DFT results

* Rb2N2O3Se3 (Pm): AM05 average volume per atom 27 Å³ per atom
* Mg4SiGe3N8 (P1): DFT (PBE) average volume per atom 12 Å³ per atom
* Ba6SiGeI4 (Fdd2): DFT (PBE) average volume per atom 45 Å³ per atom
* SnIn (I-4m2): MACE-MPA-0 (machine-learned potential) average volume per atom 28 Å³ per atom
* Nb2ScYO8 (P2): MACE-MPA-0+D3(BJ) (machine-learned potential) average volume per atom 12 Å³ per atom
* Zn3O2S (Imm2): DFT (PBE) average volume per atom 15 Å³ per atom
* chalcopyrite InGaP2 (I-42d): SevenNet-l3i5 (machine-learned potential) average volume per atom 24 Å³ per atom
* TiHf2CN2 (Imm2): DFT (r2SCAN) average volume per atom 11 Å³ per atom
* SiGeC2 (P31m): MACE-MPA-0+D3(BJ) (machine-learned potential) average volume per atom 12 Å³ per atom
* α-SnO (P4/nmm): PBE+D3 average volume per atom 18 Å³ per atom; vs measured: volume = 18.13 Å³/atom (296 K, diffraction)
* AlGa3In2As6 (Cm): PET-MAD-S 1.6 (machine-learned potential) average volume per atom 25 Å³ per atom
* GeSi3O8 (C2/m): DFT (LDA) average volume per atom 8 Å³ per atom
* Ge4Si3C (P3m1): PET-OMAD-S (machine-learned potential) average volume per atom 19 Å³ per atom
* In8Sb3PAs4 (R3m): PET-OMAD-S (machine-learned potential) average volume per atom 30 Å³ per atom
* Al4YN5 (C2/m): PET-OMat-S (machine-learned potential) average volume per atom 10 Å³ per atom
* wurtzite CdO (P6_3mc): DFT (PBEsol) average volume per atom 16 Å³ per atom; vs measured: CdO (Fm-3m): volume = 12.95 Å³/atom (diffraction)
* Al6P2As3Sb (Cm): r2SCAN+D4 average volume per atom 23 Å³ per atom
* In4PSb2As (Pm): PET-OMat-S (machine-learned potential) average volume per atom 32 Å³ per atom
* TaNaO3 (R-3): DFT (r2SCAN) average volume per atom 13 Å³ per atom; vs measured: TaNaO3 (Pnma): volume = 12.54 Å³/atom (diffraction)
* CdPbTe2 (R-3m): MACE-MPA-0 (machine-learned potential) average volume per atom 32 Å³ per atom
* Co4Mo5TiSi6 (Amm2): SevenNet-l3i5 (machine-learned potential) average volume per atom 13 Å³ per atom
* Zr3La4O12 (R-3): MACE-MPA-0 (machine-learned potential) average volume per atom 14 Å³ per atom
* Pb2MgBr6 (P-31m): DFT (PBEsol) average volume per atom 32 Å³ per atom
* HfSiO4 (C2): DFT (PBE) average volume per atom 20 Å³ per atom; vs measured: HfSiO4 (I41/amd): volume = 10.73 Å³/atom (diffraction)
* InGaSb2 (P3m1): DFT (PBEsol) average volume per atom 32 Å³ per atom
* NbSe2 (P6_3/mmc): optB88-vdW average volume per atom 23 Å³ per atom; vs measured: volume = 21.44 Å³/atom (diffraction)
* Si4GeC3 (Cm): DFT (PBEsol) average volume per atom 13 Å³ per atom
* Nb2Mo2S3Se2Te3 (Pm): rev-vdW-DF2 average volume per atom 23 Å³ per atom
* MgZn2O3 (C2/m): rigid-ion Morse (force field) average volume per atom 9 Å³ per atom
* Pb5Se3Te2 (C2/m): PET-MAD-S 1.6 (machine-learned potential) average volume per atom 32 Å³ per atom
* NiAs-type BiRh: DFT (PBE) average volume per atom 22 Å³ per atom; vs measured: volume = 20.55 Å³/atom (diffraction)
* In2Al3P3Sb2 (Cm): DFT (r2SCAN) average volume per atom 26 Å³ per atom